| Formula | Symmetry | Method | Volume [Å³/atom] | observed |
|---|---|---|---|---|
| monoclinic NiN2H6I2 | P2/m | r²SCAN+rVV10 | 14 | - |
| Tl2SiS3 | P-1 | DFT (PBE) | 29 | - |
| trigonal Fe4K2O7 | P-31m | r²SCAN+rVV10 | 12 | - |
| orthorhombic ZrLaF7 | Cmcm | PBE0 | 20 | - |
| La2Ni2O5 | P42/m | DFT (PBE) | 13 | - |
| Ac2MgSe4 | Pnma | hybrid DFT (HSE06) | 35 | - |
| orthorhombic WNbKO6 | Ima2 | DFT (r2SCAN) | 16 | - |
| tetragonal Ga8CoV | P4/mmm | DFT (r2SCAN) | 17 | - |
| monoclinic Na2FeS2O8 | C2/c | DFT (r2SCAN) | 12 | - |
| tetragonal BeLu2SrO5 | I4/mcm | DFT (r2SCAN) | 11 | - |
| trigonal LiSiO | P-3m1 | r²SCAN+rVV10 | 13 | - |
| rhombohedral Fe2AcLaO6 | R-3 | r²SCAN+U | 12 | - |
| trigonal Co3TiHf2As3 | P3m1 | DFT (r2SCAN) | 15 | - |
| monoclinic SnAg2Te2Se | Cm | hybrid DFT (HSE06) | 32 | - |
| rutile NbO2 | - | DFT (r2SCAN) | 12 | NbO2 (I41/a): volume = 11.72 Å³/atom (diffraction) |
| rhombohedral Mg3Tm | R-3m | DFT (PBE) | 25 | - |